DFT results

crystal & symmetry & theory & remark & result & measured \\
\hline
HgIn$_{2}$S$_{4}$ & Fd$\bar{3}$m & BEEF-vdW & - & atomic volume 24.5 A^3/atom & volume = 22.57 Å³/atom (diffraction) \\
CsTmCdTe3 & Cmcm & r²SCAN0 & 4f levels left out & calculated lowest direct bandgap 3.21 eV & band gap = 2.01 eV (orthorhombic) \\
Td-WTe$_{2}$ & - & r²SCANh & - & atomic volume 27.8 A^3/atom & - \\
γ-Ge$_{3}$N$_{4}$ & - & AM05 & - & a-axis lattice constant 8.220 Å & a = 8.213 Å (γ, spinel) \\